We ran r2SCAN meta-GGA on IrAu2Pt2O5 (P4/mbm, #127) and found that its mean atomic volume is 14 A^3/atom.

When HgNaAs (I4/mmm, #139) is calculated with r2SCAN+rVV10, the mean atomic volume is 33 A^3/atom.

We ran r2SCAN meta-GGA on Ga2B (P-1, #2) and found that its mean atomic volume is 16 A^3/atom.

We ran r2SCANh on Ti2ON2 (Ibca, #73) and found that its mean atomic volume is 10 A^3/atom.

When YGeO3 (Cc, #9) is calculated with r2SCAN meta-GGA, the mean atomic volume is 14 A^3/atom.

When Sr3B14F6 (Cmcm, #63) is calculated with r2SCAN+rVV10, the mean atomic volume is 11 A^3/atom.

We ran r2SCAN meta-GGA on Cu2TiO4 (C2/c) and found that its mean atomic volume is 11 A^3/atom.

We ran r2SCAN+rVV10 on BeGeW2Te6 (P21, #4) and found that its mean atomic volume is 27 A^3/atom.

When CuSc2O4 (I41/amd) is calculated with r2SCAN meta-GGA, the mean atomic volume is 12 A^3/atom.

We ran r2SCANh on Mg2W3O8 (P63mc) and found that its mean atomic volume is 11 A^3/atom.

Measurements on Mo2Cu3O9 (Pna21) find a volume of 13.74 Å³/atom (diffraction). When Mo2Cu3O9 (P-1, #2) is calculated with r2SCAN+U, the mean atomic volume is 13 A^3/atom.

We ran r2SCAN+U on Na2Li2NiCo2W2O11 (C2) and found that its mean atomic volume is 13 A^3/atom.

We ran r2SCAN meta-GGA on RhFe3NbHf (P4mm, #99) and found that its mean atomic volume is 15 A^3/atom.

We ran r2SCAN meta-GGA on Mn2BaO4 (I41/a, #88) and found that its mean atomic volume is 14 A^3/atom.

We ran r2SCAN meta-GGA on Fe5YP3 (Pnma, #62) and found that its mean atomic volume is 13 A^3/atom.

We ran r2SCAN meta-GGA on GaMn2Li2Te5 (P21, #4) and found that its mean atomic volume is 31 A^3/atom.

When SnZrBaO5 (Pnma, #62) is calculated with r2SCAN meta-GGA, the mean atomic volume is 14 A^3/atom.

When Y3CuO5 (Pbam) is calculated with r2SCAN meta-GGA, the mean atomic volume is 14 A^3/atom.

When Sn3Co3As4 (Im-3m, #229) is calculated with r2SCAN+rVV10, the mean atomic volume is 17 A^3/atom.

We ran r2SCAN meta-GGA on Fe2Ni2BaN4 (Cmmm, #65) and found that its mean atomic volume is 16 A^3/atom.

Experimentally, Ca2SiO4 (P21/c) has a volume of 12.24 Å³/atom (diffraction). When Ca2SiO4 (Pc) is calculated with r2SCAN meta-GGA, the mean atomic volume is 14 A^3/atom.

When Si2OI6 (R-3) is calculated with r2SCAN meta-GGA, the mean atomic volume is 48 A^3/atom.

When FeMn2Br6 (Pnnm, #58) is calculated with r2SCAN+rVV10, the mean atomic volume is 25 A^3/atom.

We ran r2SCAN+rVV10 on FeS2C2N2 (C2/m, #12) and found that its mean atomic volume is 14 A^3/atom.